First-principles data

Calculations on NiWO4 in P2/c (-1% biaxial strain in the (001) plane) with hybrid DFT (HSE06) (remark: not the ground state) yield a cell volume per atom of 10.6 Å³ per atom. Measurements on unstrained NiWO4 (P2/c) find a volume of 10.65 Å³/atom (diffraction).
With SG4, we obtain for LaY$_3$Ag$_2$ in #123 a cell volume per atom of 26.5 Å³ per atom.
Calculations on Mg$_4$STe$_3$ in #8 with hybrid DFT (HSE06) yield a cell volume per atom of 30.6 Å³ per atom.
With DFT (LDA), we obtain for Ni2CuGa in I-4m2 a cell volume per atom of 11.0 Å³ per atom.